Simulation summary

MgZn2O3 (P21), neutral Zn-on-Mg antisite, 24-atom cell by HSE06@PBE => calculated largest E<sub>g</sub> near the Fermi energy 3.098 eV, calculated energy gap between occupied and unoccupied states 3.098 eV; vs experiment: MgZn2O3 (alloy, P63mc): band gap 3.99 eV (film, optical transmission)
CdTiCl6, Hf substituting for Ti in a sheet, 1 in 4 by GGA-PBE => substitution energy -1.5 eV
ordered Hf<sub>0.5</sub>Ti<sub>0.5</sub>Si<sub>2</sub> (Amm2) by RPBE => mean density of states in a window of roughly ±0.2 eV centred on E<sub>F</sub> 0.235 states/eV per atom
(10-10) Ti<sub>2</sub>Ga surface (P6<sub>3</sub>/mmc), film thickness 7.7 Å by GGA-PBEsol => mean density of states in a window of roughly ±0.2 eV centred on E<sub>F</sub> 1.606 states/eV per atom
ordered Hf<sub>0.25</sub>Ti<sub>0.75</sub>Si<sub>2</sub> (C222), neutral missing Ti atom (v<sub>Ti</sub>) (site 2 of 2), relative to the pure elements, supercell of 36 atoms by GGA-PBEsol => E<sub>f</sub> 4.1 eV
HfGeSi<sub>4</sub>N<sub>8</sub> (Pm) by MACE-MPA-0 (machine-learned potential) => cell volume per atom 12 Å3/atom
W3MoSi8 (Cmmm), (010) surface, 3.9 Å film by GGA-PBEsol => mean density of states in a window of roughly ±0.2 eV centred on E<sub>F</sub> 1.089 states/eV per atom
ordered PbS<sub>0.5</sub>Se<sub>0.5</sub> (R-3m) by WC (remark: doubtful: it includes the strain energy of another functional's geometry) => ΔH<sub>f</sub> -0.5 eV/atom
barium disilicide (Pnma), In incorporated on the Si sublattice (In<sub>Si</sub>) (site 3 of 3), substitution level 1/16 by PET-OMat-S+D3(BJ) (machine-learned potential) => substitution energy 0.6 eV
PdPtGeSi (Pmn2<sub>1</sub>) by r²SCAN => mean density of states in a window of roughly ±0.4 eV centred on E<sub>F</sub> 0.239 states/eV per atom
TiVWMoS<sub>8</sub> (Pmm2) by PBE+D3(BJ) => excess enthalpy over a mechanical mixture of Pmm2 V<sub>2</sub>WMoS<sub>8</sub> and Pmm2 Ti<sub>2</sub>WMoS<sub>8</sub> 2.775 meV per atom
Fe (Fm-3m), (001) surface, 8.5 Å film by GGA-PBEsol (remark: doubtful) => mean density of states in a window of roughly ±0.2 eV centred on E<sub>F</sub> 2.261 states/eV per atom
TaMnRuAl (F-43m) by DFT-LDA => maximum local spin moment 0.677 μ_B
PtGe2, (100) film, about 12 Å thick, with Cu for the outermost Ge by rev-vdW-DF2 => mean density of states in a window of roughly ±0.2 eV centred on E<sub>F</sub> 0.501 states/eV per atom
(11-20) 2H delafossite copper indium oxide surface, film thickness 8.4 Å by HSEsol => calculated band gap E<sub>g</sub> 1.4 eV
(010) M'-yttrium tantalate surface, film thickness 11.1 Å by GGA-PBE => calculated smallest valence-to-conduction band gap at the same k-point 4.193 eV; vs experiment: bulk YTaO4 (C2/c): optical gap 5.0 eV (single crystal, absorption edge from Tauc plots of polarized transmittance)